Crystal  Space group  Case  Method  Remark  Result  measured
CoNiCu  C2  ε_biax = -1.5% in the (010) plane  EAM (force field)  -  energy relative to the unstrained cell 5.084 meV/atom; mean in-plane stress, positive in tension -4.910 GPa  -
BaLaVO4  I4mm  -  PBE+U  -  lattice constant a 3.970 Å; lattice constant c 13.13 Å  -
Sn3Si3C4Ge2  Cm  ε_biax = +2% in the (001) plane  DFT (PBEsol)  -  lattice constant a 13.82 Å; lattice constant b 3.548 Å; lattice constant c 8.425 Å; density 5.324 g/cm³; mean distance to the nearest neighbour 2.061 Å; shortest distance from Ge to its first shell of neighbours 2.308 Å  -
YGaAlN3  Imm2  -  DFT (PBEsol)  -  mean electron effective mass 0.18 m_e  -
Au3Ag4In5  P3m1  ε_biax = -1% in the (0001) plane  PBE+D3(BJ)  -  volume 20.0 Å³/atom  -
Au2In  P63/mmc  -  optB86b-vdW  -  volume 19.1 Å³/atom  -
Ta6NbC7  R-3m  at 12 GPa  WC  -  density of states within about 0.4 eV of the Fermi level 0.309 states/eV per atom  -
KSrAu2Al2  Cm  -  PET-OMat-S (machine-learned potential)  -  volume 25.2 Å³/atom  -
W3MoTe8  Pm  at 0.5 GPa  PBE+D3(BJ)  -  longest distance from Te to its first shell of neighbours 2.812 Å; change in volume -1.044 %  -
HfZr2TiO8  C222  -  revTPSS  doubtful  hole mass (harmonic mean over directions) 2.808 m_e  -
BiSbSe3  -  2D slab, uniaxial strain εxx = -2%, x ∥ shortest lattice vector  DFT (PBEsol)  -  ionization energy 5.53 eV  -
NaLuNi6O8  P1  -  PBE+U  -  largest spin moment on one atom 1.670 μB  -
SnSi4Ge5  R3m  -1.5% biaxial strain in the (10-10) plane  GFN1-xTB (tight binding)  -  volume 23.6 Å³/atom  -
YCoGa5  P4/mmm  ε_biax = +4.5% in the (001) plane  PET-OMAD-S (machine-learned potential)  -  energy relative to the unstrained cell 32.76 meV/atom; mean in-plane stress, positive in tension 6.192 GPa  -
LaFeO3  R-3c  started as R3c  revPBE  -  net magnetic moment 0.60 μB/atom  LaFeO3 (orthorhombic perovskite, Pnma): saturation moment per atom = 0.0088 μB (single crystal, in a saturating field, weak ferromagnetic moment of canted antiferromagnet, bulk)
ZrTi7N8  C2/m  ε_biax = -0.5% in the (001) plane  PET-OMat-S (machine-learned potential)  -  volume 9.9 Å³/atom  -
Ba4Ti2PtO10  Cmce  uniaxial [010] strain of +3%, laterally clamped  DFT (PBE)  doubtful  hole mass (harmonic mean over directions) 2.491 m_e  -
ZrSn3S8  R-3m  uniaxial strain ∥ [0001]: +1.6%  r2SCAN+D3(BJ)-ATM  -  energy relative to the unstrained cell 1.526 meV/atom; uniaxial stress, positive in tension 1.305 GPa  -
monoclinic GaAlO3  C2/m  -  DFT (PBEsol)  -  lattice constant a 12.02 Å; lattice constant b 2.963 Å; lattice constant c 5.728 Å; density 4.859 g/cm³; mean distance to the nearest neighbour 1.847 Å; β of the conventional cell 104.2 °  -
LiAgS2  Pnnm  uniaxial strain ∥ [001]: +1.5%  DFT (PBEsol)  -  lattice constant a 6.053 Å; lattice constant b 6.606 Å; lattice constant c 3.601 Å; density 4.126 g/cm³; mean distance to the nearest neighbour 2.438 Å; shortest distance from Ag to its first shell of neighbours 2.395 Å  -
IrPdNi2Si4  Pm  -  DFT (PBEsol)  -  density 8.318 g/cm³; mean distance to the nearest neighbour 2.330 Å; lattice constant a 5.264 Å; lattice constant b 3.401 Å; lattice constant c 5.893 Å; β of the conventional cell 90.26 °  -
Ga4Br7  R-3m  -  PET-MAD-S 1.6 (machine-learned potential)  without LO-TO splitting  highest zone-center phonon frequency 284 cm-1  -
CdHgSTe  R3m  -  r2SCAN meta-GGA  without LO-TO splitting  highest zone-center phonon frequency 255 cm-1  -
siderite (FeCO3)  R-3c  -  DFT-LDA  -  net magnetic moment 0.80 μB/atom  -
Hf3S4Se2  P-3m1  P-3m1 ordering, 17% unlike pairs  PBE+D3(BJ)  -  energy relative to the P-3m1 order with 33% unlike pairs 3.401 meV/atom  -
CaPd2Si2  I4/mmm  fixed EuPd2Si2 cell  PW91  -  density of states within about 0.2 eV of the Fermi level 0.520 states/eV per atom  -
CoWSi2  P4/mmm  -  PET-OMat-S (machine-learned potential)  -  lowest optical phonon at the zone centre (negative if imaginary) 63.90 cm⁻¹  -
Rb2MnS2  Ibam  -  SevenNet-l3i5 (machine-learned potential)  -  volume 30.4 Å³/atom  volume = 29.44 Å³/atom (diffraction)
La2TaNbO8  C2  ε_biax = -0.75% in the (100) plane  DFT (PBEsol)  -  volume 13.4 Å³/atom  -
Nb2Mo2Ge3Si5  Amm2  -  DFT (PBEsol)  -  volume 14.4 Å³/atom  -
Au2ZnSiSe4  I-4  -  HSE06 hybrid DFT  -  computed smallest direct gap 0.838 eV  -
rock-salt hafnium nitride  -  -  DFT (PBEsol)  -  volume 11.4 Å³/atom  volume = 11.53 Å³/atom (diffraction)